Simulation summary

Co7H4O24P6 (space group P-1) was studied in r2SCAN+U, where its logarithmic volume derivative of the magnetic moment equals 0.02 and its bulk modulus B equals 113 GPa.
CrZn15 (space group P-6m2) was studied in r2SCAN, where its logarithmic volume derivative of the magnetic moment equals 0.51 and its bulk modulus B equals 94.5 GPa.
As measured, SrRuO3 (orthorhombic perovskite, Pnma) has a bulk modulus of 192 GPa (powder, 300 K, high-pressure XRD equation of state). SrRuO3 (space group P63/mmc) was studied in r2SCAN, where its logarithmic volume derivative of the magnetic moment equals 2.02 and its bulk modulus B equals 133 GPa.
CuNi3 (space group Pm-3m) was studied in r2SCAN, where its logarithmic volume derivative of the magnetic moment equals 1.03 and its bulk modulus B equals 206 GPa.
CoFeGe4 (space group Cmmm) was studied in r2SCAN, where its logarithmic volume derivative of the magnetic moment equals 1.77 and its bulk modulus B equals 116 GPa.
FeMn3O14Sr6 (space group Amm2) was studied in r2SCAN+U, where its logarithmic volume derivative of the magnetic moment equals 0.43 and its bulk modulus B equals 145 GPa.
Within r2SCAN, Fe2Se3Te (space group Pm) is found to have a logarithmic volume derivative of the magnetic moment of 0.52 and a bulk modulus B of 54.9 GPa.
Within r2SCAN, MnNiRhIn (space group F-43m) is found to have a logarithmic volume derivative of the magnetic moment of 0.35 and a bulk modulus B of 158 GPa.